Al5Pd2Zr, film, in (100) orientation,, slab thickness of about 10 Å, surface indexed in the ordered cell by HSE06 hybrid DFT => mean density of states in a window of roughly ±0.2 eV centred on EF 0.271 states/eV per atom
hcp cobalt by r2SCAN-L => mean density of states in a window of roughly ±0.4 eV centred on EF 0.868 states/eV per atom, DOS spin polarization near EF -63.96 %, largest on-site spin moment 1.614 μB; vs lab value: ordered moment 1.71 μB (powder, for Co)
NiPt2Y3 (space group P2_1/m, #11), neutral missing Pt atom (next to 2 Ni and 7 Y), simulation box of 24 atoms by r2SCAN+rVV10 => mean density of states in a window of roughly ±0.4 eV centred on EF 0.652 states/eV per atom
elpasolite-type FeLiK2F6 (space group Fm-3m, #225), neutral missing Li atom, simulation box of 40 atoms by r2SCAN meta-GGA => M_tot per cell 19 μB, largest on-site spin moment 4.164 μB
Zn2Sc2Si (space group C2/m, #12) by DFT (PBEsol) => cell volume per atom 16.5 Å3/atom
Mo4Rh5Zn (space group P4/mmm), (110) surface, 7.7 Å film by DFT (PBEsol) => work function Φ 4.69 eV
La3Pt2Ge4 (space group C2/m), (010) surface, 4.3 Å film by DFT (PBEsol) => E_surf 1.25 J/m2
Pb8Te (space group I4/mmm), (001) surface, 5.0 Å film by HSE06 hybrid DFT => computed bandgap 0.00 eV
InScO3 (space group R3, #146), neutral missing O atom (site 2 of 2), simulation box of 40 atoms by DFT (PBEsol) => computed widest gap in the density of states around EF 2.327 eV, computed HOMO-LUMO energy gap ΔEHL 2.327 eV
HfTlS2Cl (space group P2_1/m, #11) by HSE06 hybrid DFT => computed bandgap 2.25 eV
Ni2Pt3Co (space group C2/m, #12) by r2SCAN meta-GGA => cell length a 3.809 Å, length of lattice vector b 11.44 Å, c-axis length 7.268 Å
K2BC3N3 (space group Fdd2, #43), (010) surface, 13.3 Å slab by r2SCAN meta-GGA => computed minimum direct energy gap 2.643 eV
AgNi2Ti2 (space group P4/mbm, #127), Zr at the Ti position, 1-in-12 replacement by HSE06 hybrid DFT => energy of substitution -0.05 eV
Y2SSeH2 (space group P-3m1, #164), (11-20) surface, 7.5 Å slab by HSE06 hybrid DFT => computed minimum direct energy gap 2.925 eV
Ag2CdGeSeTe3 (space group Cm) by r2SCAN-L (remark: doubtful: the gap is so narrow that the bands may be crossed or inverted) => computed bandgap 0.04 eV
Cd3Mg2S4Te (space group R3m, #160), (11-20) surface, 8.3 Å slab by DFT-LDA => CBM depth below vacuum 4.38 eV